Compound; Space group; Method; Shear modulus [GPa]; Young's modulus [GPa]; experimental value
delta-aluminum oxide hydroxide; Pmn2_1; r2SCAN; 147; 344; shear modulus = 145.2 GPa (single crystal, Brillouin scattering)
In4ZrTiSe10; P1; r2SCAN+rVV10; 19; 51; -
Mo2O3N; P2_1; r2SCAN; 113; 297; -
Sr2Cu3Zn8Al6; R-3m; PBEsol; 56; 138; -
Ca4ZnSi7; Fmm2; r2SCAN; 36; 91; -
ScRh3B; Pm-3m; r2SCAN; 104; 268; -
Pa2Ru4ZnSn; P4/mmm; r2SCAN; 38; 107; -
AlSi2; I4_1/amd; r2SCAN; 29; 77; -
rhombohedral mercury titanate; R3c; r2SCAN; 62; 164; -
Lu4N3; I-43m; PBEsol; 107; 256; -
triniobium octaiodide; P3m1; r2SCAN+D4; 14; 35; -
MgAl8NO13F3; P-1; r2SCAN+rVV10; 67; 173; -
Mn2TiO6; C2/m; r2SCAN; 82; 214; -
IrV3O8; Pmmm; r2SCAN+U; 116; 303; -
MoRe3Os4; P-6m2; r2SCAN; 225; 566; -
Ga4Bi3As; I-42m; r2SCAN; 29; 72; -
MnTaNbO6; P2_12_12; r2SCAN+U; 67; 176; -
NiW2S4F2; P-3m1; r2SCAN; 29; 71; -
Rb4La2BiSbF16; P1; r2SCAN; 21; 54; -
TlPS4; I-4; r2SCAN+rVV10; 13; 33; -
Sc3NbB6; Amm2; r2SCAN; 182; 415; -
LaPt3Se4; Pm-3n; r2SCAN+rVV10; 30; 82; -
WB3As5; P6_3mc; r2SCAN; 108; 254; -
α-GeSe; Pnma; r2SCAN+rVV10; 20; 49; -